Simulation summary

We ran HISS on Nb5Ru in P4/mmm and found that its computed energy band gap is 0.0 eV.
When the (100) surface of BeHg3Te4 in I-42m (film thickness 9.4 Å) is calculated with HSE06 hybrid DFT, the computed energy band gap is 1.4 eV.
When a (110) thin film of NbPdZn2 (thickness ≈ 8 Å, indices referred to the ordered cell, W substituted for the outermost Nb) is calculated with HSE06 hybrid DFT, the computed energy band gap is 0.0 eV.
We ran HSE06 hybrid DFT on the (100) surface of ScRu2P2 in I4/mmm (film thickness 7.9 Å) and found that its computed energy band gap is 0.0 eV.
We ran DFT-LDA on the (110) surface of Zr2MoCu in P4/mmm (9.4 Å film) and found that its computed energy band gap is 0.0 eV.
We ran LAK on Y2VRh3 in R-3m and found that its computed energy band gap is 0.0 eV.
When MgNi5AsP in C2/c is calculated with HSE06 hybrid DFT, the computed energy band gap is 0.0 eV.
When the (11-20) surface of WC-type ruthenium monoboride (film thickness 8.5 Å) is calculated with HSE06 hybrid DFT, the computed energy band gap is 0.0 eV.
We ran HSE06 hybrid DFT on NaLi3Mn2Br4Cl4 in Pm and found that its computed energy band gap is 4.6 eV.
We ran rev-vdW-DF2 on BiSbS4 in Cm and found that its computed energy band gap is 0.9 eV.
We ran DFT-LDA on Hf2VSi2Ge in Cmmm and found that its computed energy band gap is 0.0 eV.
When Cs2TaBr4I2 in I4/mmm is calculated with r2SCAN-L (remark: doubtful: a missing or small moment may come from starting with too little spin, or none), the computed energy band gap is 0.0 eV.
When the (101) surface of ZrTiPd in P4/mmm (12.2 Å film) is calculated with DFT-LDA, the computed energy band gap is 0.0 eV.
When a (101) film of PdAuAl4 (about 14 Å thick ({111} on the underlying cubic axes), with In for the outermost Al) is calculated with HISS, the computed energy band gap is 0.0 eV.
When a sheet of W2SeTe3 in Cm (1 layer) is calculated with MVS, the computed energy band gap is 1.3 eV.
When LaYCrN4 in P21/m is calculated with HSE06 hybrid DFT, the computed energy band gap is 2.3 eV.
We ran HSE06 hybrid DFT on DyAgTe2 in P-421m (remark: doubtful) and found that its computed energy band gap is 1.5 eV.
In the lab, Nd2O2S (P-3m1) shows a band gap of 4.28 eV (optical band gap). When neodymium oxysulphide in P-3m1 is calculated with sX-LDA, the computed energy band gap is 3.6 eV.
When Ti3VCN3 in R3m is calculated with HSEsol, the computed energy band gap is 0.0 eV.
When the (010) surface of MnFeGe in Pmmn (film thickness 3.8 Å) is calculated with HSE12s, the computed energy band gap is 0.0 eV.
When TiZnGa in P-6m2 is calculated with DFT (PBEsol), the computed energy band gap is 0.0 eV.
We ran DFT (PBEsol) on Pd13Sn2 in P-1 and found that its computed energy band gap is 0.0 eV.
When the (101) surface of Ta3WRu2 in P4/mmm (film thickness 12.0 Å) is calculated with HISS, the computed energy band gap is 0.0 eV.
We ran GW (G₀W₀@r2SCAN) on CsRb3Cd2Pb2 in Pm and found that its computed energy band gap is 0.6 eV.